Compound & Space group & System & Functional & Result & observed \\
\hline
orthorhombic cesium lead bromide & - & -1.2% uniaxial strain parallel to [100] & r2SCAN & cell length a 9.734 Å; unit-cell edge length b 4.632 Å; c lattice constant 17.00 Å; crystal density 5.025 g/cm3; avg. NN distance r$_{NN}$ 3.113 Å; minimum distance from Pb to its nearest neighbors 2.863 Å & CsPbBr3 (Pnma): a = 8.244, b = 11.735, c = 8.198 Å (293 K, diffraction, on the paper's own axes); unstrained CsPbBr3 (orthorhombic, Pnma): density 4.87 g/cm³ (300 K) \\
Ruddlesden-Popper Ba$_2$ZrO$_4$ & - & - & r2SCAN & cell length a 4.197 Å; c lattice constant 13.47 Å; crystal density 6.018 g/cm3; avg. NN distance r$_{NN}$ 2.256 Å; avg. distance from Zr to its 6 NNs 2.106 Å & a = 4.205, c = 13.587 Å (diffraction) \\
Pd$_4$AuIn & C2/m, no. 12 & at 3 GPa & r2SCAN & cell length a 8.876 Å; unit-cell edge length b 3.915 Å; c lattice constant 5.731 Å; crystal density 12.96 g/cm3; avg. NN distance r$_{NN}$ 2.795 Å; minimum distance from In to its nearest neighbors 2.791 Å & - \\
HfTiSe$_4$ & P2/m, no. 10 & biaxially strained by -1% in the (100) plane & r2SCAN+D3(BJ) & cell length a 6.143 Å; unit-cell edge length b 3.617 Å; c lattice constant 6.264 Å; crystal density 6.471 g/cm3; avg. NN distance r$_{NN}$ 2.578 Å; minimum distance from Ti to its nearest neighbors 2.565 Å & - \\
MgHgSn$_2$As$_3$P & P1, no. 1 & - & r2SCAN & cell length a 6.044 Å; unit-cell edge length b 6.087 Å; c lattice constant 7.309 Å; crystal density 5.462 g/cm3; avg. NN distance r$_{NN}$ 2.570 Å; minimum distance from Mg to its nearest neighbors 2.542 Å & - \\
RbKO$_6$ & C2/m, no. 12 & - & r2SCAN & cell length a 7.518 Å; unit-cell edge length b 5.486 Å; c lattice constant 6.591 Å; crystal density 2.697 g/cm3; avg. NN distance r$_{NN}$ 1.663 Å; conventional-cell β 92.55 degrees & - \\
Hf$_3$Zn$_2$In & P4/mmm, no. 123 & - & r2SCAN & cell length a 3.043 Å; c lattice constant 12.26 Å; crystal density 11.43 g/cm3; avg. NN distance r$_{NN}$ 2.892 Å & - \\
zinc gallate spinel & - & - & r2SCAN & cell length a 8.348 Å; crystal density 6.138 g/cm3; avg. NN distance r$_{NN}$ 1.980 Å; avg. distance from Zn to its 4 NNs 1.974 Å & a = 8.323 Å (spinel), density 6.1544 g/cm³ \\
Cd$_3$ZnTe$_3$S & Pmm2, no. 25 & -1% uniaxial strain parallel to [001] & HSE06 & cell length a 4.426 Å; unit-cell edge length b 9.030 Å; c lattice constant 6.173 Å; crystal density 5.502 g/cm3; avg. NN distance r$_{NN}$ 2.631 Å; minimum distance from S to its nearest neighbors 2.503 Å & - \\
chalcopyrite zinc tin phosphide & I$\bar{4}$2d, no. 122 & - & r2SCAN & cell length a 5.648 Å; c lattice constant 11.32 Å; crystal density 4.526 g/cm3; avg. NN distance r$_{NN}$ 2.414 Å; minimum distance from P to its nearest neighbors 2.379 Å; longest P–X distance (X = first-shell neighbor) 2.519 Å & a = 5.652, c = 11.305 Å (chalcopyrite, 298 K), density 4.527 g/cm³ (chalcopyrite, X-ray) \\
CdSbO$_2$F & P2$_1$/m, no. 11 & biaxially strained by +0.5% in the (100) plane & r2SCAN+D3(BJ) & cell length a 5.229 Å; unit-cell edge length b 3.962 Å; c lattice constant 7.452 Å; crystal density 6.171 g/cm3; avg. NN distance r$_{NN}$ 2.055 Å; minimum distance from O to its nearest neighbors 1.959 Å & - \\
CdI2-type tin diselenide & - & - & HSE06+D3 & cell length a 3.814 Å; c lattice constant 6.352 Å; crystal density 5.742 g/cm3; avg. NN distance r$_{NN}$ 2.699 Å; minimum distance from Se to its nearest neighbors 2.699 Å; longest Se–X distance (X = first-shell neighbor) 2.699 Å & a = 3.81, c = 6.14 Å (single crystal), density 6.01 g/cm³ (trigonal) \\